{"formula": "trigonal Ti5TaAl2C4 (titanium tantalum aluminum carbide)", "sg": "#156", "xc": "SevenNet-l3i5 (machine-learned potential)", "remark": "without LO-TO splitting", "highest-frequency Γ mode without LO–TO splitting [1/cm]": 686}
{"formula": "CuAu-ordered AgInSe2", "xc": "HISS", "calculated band gap [eV]": 1.2, "experiment": "AgInSe2 (chalcopyrite, I-42d): band gap = 1.2 eV (298 K)"}
{"formula": "cubic La-Ni-Bi compound LaNiBi", "sg": "#216", "case": "sheared by +3.6% between the [001] and [110] axes", "xc": "PBEsol+DMFT", "highest long-lived on-site d-electron moment in the paramagnetic (PM) phase [μB]": 0.022, "largest equal-time local magnetic moment of any d shell [μB]": 0.956}
{"formula": "Mg6NiPtPd4", "sg": "I4/mmm", "case": "+0.8% uniaxial strain along [001]", "xc": "r²SCAN+SOC", "calculated band gap [eV]": 0.0}
{"formula": "tetragonal Sr-Mg-Zn-Ga compound SrMg2ZnGa", "sg": "#107", "xc": "PET-OMAD-S (machine-learned potential)", "lowest zone-centre optic mode frequency (negative when imaginary) [1/cm]": 99.35}
{"formula": "monoclinic GeLi2PbSSeTe2", "sg": "#8", "xc": "rVV10", "harmonic average of the effective mass of holes over crystal directions [mₑ]": 0.510}
{"formula": "wurtzite BP", "sg": "P63mc", "case": "+1.5% biaxial strain in the (11-20) plane", "xc": "DFT-HSE06", "lowest zone-centre optic mode frequency (negative when imaginary) [1/cm]": 225.3}
{"formula": "ScPdNi4", "sg": "F-43m", "case": "-3% uniaxial strain along [110]", "xc": "DFT-HSE06", "calculated band gap [eV]": 0.0}
{"formula": "Be2ZnSe3", "sg": "Cc", "case": "+3.6% biaxial strain in the (001) plane, other dimensions held", "xc": "TASK", "calculated minimum direct band gap [eV]": 4.091}
{"formula": "monoclinic Br2I2Sn", "sg": "#15", "case": "at 1.5 GPa", "xc": "PBEsol+D3(BJ)", "V/N [Å³/atom]": 33}
{"formula": "cubic Ag-La compound AgLa", "sg": "#221", "xc": "r²SCAN-L", "V/N [Å³/atom]": 28, "experiment": "volume = 26.58 Å³/atom (diffraction)"}
{"formula": "cubic CsRbKSb (cesium rubidium potassium antimonide)", "sg": "#216", "xc": "r²SCANh", "calculated band gap [eV]": 1.8}